Calculated properties

Task: estimate the MACE-MPA-0 (machine-learned potential) result for Zr2Ta5C7 (space group C2/m).
Answer: bulk modulus 353 GPa

Q: What does LAK give for ZrTaSi2 (space group Pmc2_1) (remark: doubtful: it includes the strain energy of another functional's geometry)?
A: The formation energy is -0.61 eV per atom.

Task: estimate the SevenNet-l3i5 (machine-learned potential) result for PbTiO2Te (space group P4mm) (remark: without LO-TO splitting).
Answer: highest zone-center phonon 391 cm⁻¹

Q: What does PBEsol+D3 give for 2H-stannic sulfide (space group P-3m1) (under uniaxial strain of +2% in the [1-100] direction, other dimensions fixed)?
A: The energy relative to the unstrained cell is 3.565 meV/atom and the uniaxial stress, positive in tension is 2.584 GPa.

Q: What does DFT-PBEsol give for Lu3ZrTe4 (space group Pm-3m)?
A: The volume is 25.8 Å³ per atom.

Task: estimate the DFT-PBE result for FePdAs (space group P-62m) (remark: doubtful).
Answer: lattice constant c 3.704 Å

Q: What does SCAN give for PdNi3SiGe3 (space group Pm)?
A: The density of states within about 0.2 eV of the Fermi level is 0.291 states/eV per atom.

Task: estimate the DFT-PBEsol result for KAuS (space group Cmcm) (-1.6% uniaxial strain along [001]).
Answer: lattice constant a 6.273 Å, lattice constant b 7.920 Å, lattice constant c 6.453 Å, density 5.555 g/cm³, mean distance to the nearest neighbour 2.603 Å and shortest distance from K to its first shell of neighbours 3.197 Å
Experiment gives KAuS (Cmcm) a = 6.304, b = 7.85, c = 6.52 Å (diffraction, on the paper's own axes).

Task: estimate the DFT-PBE result for AuAg3 (space group Cmmm) (under uniaxial strain of +3% in the [001] direction, other dimensions fixed).
Answer: mean distance to the nearest neighbour 2.939 Å, shortest distance from Ag to its first shell of neighbours 2.939 Å and longest distance from Ag to its first shell of neighbours 2.995 Å

Q: What does DFT-PBEsol give for Sc2ZnGeO6 (space group P-6m2) (in the unit cell of Sc2ZnSiO6) (remark: doubtful)?
A: The mean distance from the Ge site to its 2 nearest neighbours is 1.787 Å.

Q: What does DFT-PBE give for TaNbAl6 (space group P4/mmm)?
A: The volume is 16.0 Å³ per atom.

Q: What does DFT-r2SCAN give for TaVSi4 (space group C222)?
A: The volume is 13.5 Å³ per atom.

Task: estimate the Tersoff (force field) result for Ge3Si7 (space group R3m).
Answer: lowest optical phonon at the zone centre (negative if imaginary) 69.62 cm⁻¹

Q: What does DFT-PBEsol give for Mg14AlGa (space group Amm2) (shear strain of +1.5% between the [100] and [001] directions) (remark: doubtful)?
A: The energy relative to the unstrained cell is 0.173 meV/atom.

Task: estimate the GFN1-xTB (tight binding) result for InGaAlP3 (space group P3m1).
Answer: lowest optical phonon at the zone centre (negative if imaginary) 50.19 cm⁻¹

Q: What does PBEsol+U give for Ba2SnTiO6 (space group Amm2)?
A: The theoretical smallest direct gap is 1.957 eV.

Q: What does WC give for Fe5Co4Pt (space group P4/mmm)?
A: The magnetic moment is 2.15 μB per atom.

Task: estimate the PBE+D3(BJ) result for zirconium(IV) telluride (ZrTe2) (space group P-3m1).
Answer: density of states within about 0.2 eV of the Fermi level 0.337 states/eV per atom, mean Fermi velocity 5.361 10⁵ m/s, Drude plasma energy (mean over directions) 3.155 eV, Drude plasma energy (in the basal plane) 3.557 eV, Drude plasma energy (along c) 2.136 eV and resistivity times mean free path, ρλ (mean over directions) 28.63 10⁻¹⁶ Ω m²

Task: estimate the DFT-PBEsol result for GeSiC2 (space group P3m1).
Answer: static dielectric constant 10.8

Task: estimate the EAM (force field) result for Fe5Co2PdNi2 (space group P4/mmm) (+0.75% uniaxial strain along [001]) (remark: doubtful: it relaxed to a cell whose proportions differ from the given one's by over 8%).
Answer: volume 11.8 Å³ per atom

Task: estimate the DFT-PBEsol result for LaYPt4Si4 (space group Cmmm) (-0.5% [100] uniaxial strain).
Answer: theoretical band gap 0.00 eV

Task: estimate the HSE06@PBE result for parascandolaite (potassium trifluoromagnesate) (-0.5% (110) biaxial strain).
Answer: theoretical band gap 9.23 eV

Task: estimate the GFN1-xTB (tight binding) result for Ti2CN (space group R-3m) (at 5 GPa).
Answer: volume 9.3 Å³ per atom

Q: What does DFT-PBEsol give for TiTa (space group P3m1)?
A: The volume is 17.4 Å³ per atom.

Task: estimate the PBEsol+D3(BJ) result for gallium monosulfide (GaS) (space group R3m) (+2.4% [0001] uniaxial strain).
Answer: electron effective mass 0.42 electron masses

Task: estimate the DFT-PBE result for Pb2P2S7 (space group C2) (+1% uniaxial strain along [001]) (remark: doubtful: it relaxed to a cell whose proportions differ from the given one's by over 8%).
Answer: volume 27.3 Å³ per atom

Task: estimate the PET-OMat-S (machine-learned potential) result for Fe3Co2Pt (space group P-3m1).
Answer: volume 12.5 Å³ per atom

Task: estimate the DFT-r2SCAN result for nickel monoarsenide (NiAs) (space group P6_3/mmc) (initialized in the wurtzite phase) (remark: doubtful).
Answer: density of states within about 0.2 eV of the Fermi level 0.695 states/eV per atom and mean Fermi velocity 5.551 10⁵ m/s

Q: What does DFT-PBE give for Cr4NbN5 (space group Immm) (in the unit cell of Ti4NbN5)?
A: The theoretical band gap is 0.00 eV.

Task: estimate the DFT-PBEsol result for Hf2Ti3SiCN3 (space group Imm2) (at 3 GPa).
Answer: lattice constant a 3.120 Å, lattice constant b 4.409 Å, lattice constant c 17.91 Å, density 7.854 g/cm³, mean distance to the nearest neighbour 2.134 Å and shortest distance from C to its first shell of neighbours 2.089 Å

Task: estimate the PET-OMat-S+D3(BJ) (machine-learned potential) result for Rb3LiGe4 (space group Pnma).
Answer: lowest optical phonon at the zone centre (negative if imaginary) -25.81 cm⁻¹

Q: What does DFT-r2SCAN give for barium fluorotitanate (BaTiF6) (space group P2/m)?
A: The lattice constant a is 4.561 Å, the lattice constant b is 3.594 Å, the lattice constant c is 7.402 Å, the density is 4.097 g/cm³, the mean distance to the nearest neighbour is 2.085 Å and the β of the conventional cell is 92.13 °.